Computed values

PBEsol gives LuAlO3 (space group P63/mmc) (-1.5% biaxial strain in the (10-10) plane, other dimensions held) a ΔE vs. the undeformed cell of 7.821 meV atom⁻¹ and a mean in-plane stress (negative in compression) of -7.116 GPa.
PBE predicts that IrCoAl2 (space group P4/mmm, tetragonal) has a formation energy of -0.8 eV atom⁻¹.
RPBE gives delta-hafnium nitride (uniaxially strained by -1% along [001]) (remark: without LO-TO splitting) a top zone-centre optical mode of 494 cm⁻¹.
PBE gives Al3PAsSb (space group P3m1, trigonal) (at 6 gigapascals) (remark: doubtful: the gap is so narrow that the bands may be inverted) an average electron effective mass of 0.33 m₀.
PBE predicts that Cu3AsSe4 (space group I-42m) has a formation energy of -0.2 eV atom⁻¹. Measurements on it find a formation enthalpy of -150 kJ/mol (at 298 K, by electromotive force measurements).
EAM (force field) gives hcp Ag (space group P63/mmc) (+2.4% biaxial strain in the (10-10) plane) a ΔE vs. the undeformed cell of 8.644 meV atom⁻¹ and a mean in-plane stress (negative in compression) of 3.307 GPa.
RPBE gives Ca2CuFeO4 (space group P4/mmm, tetragonal) (+3.6% (001) biaxial strain, out-of-plane dimension fixed) a D(E) averaged from about 0.2 eV below to about 0.2 eV above EF of 0.210 states/eV per atom, a spin polarization ratio near the Fermi energy of -33.23 % and a largest atomic spin magnetic moment of 3.190 μ_B.
PET-OMat-S (machine-learned potential) predicts that zinc-blende cadmium oxide ((001)-plane biaxial strain: +0.75%) (remark: without LO-TO splitting) has a top zone-centre optical mode of 317 cm⁻¹. Experiment gives unstrained CdO (rocksalt, Fm-3m) a highest zone-centre phonon of 262 cm⁻¹ (infrared measurements).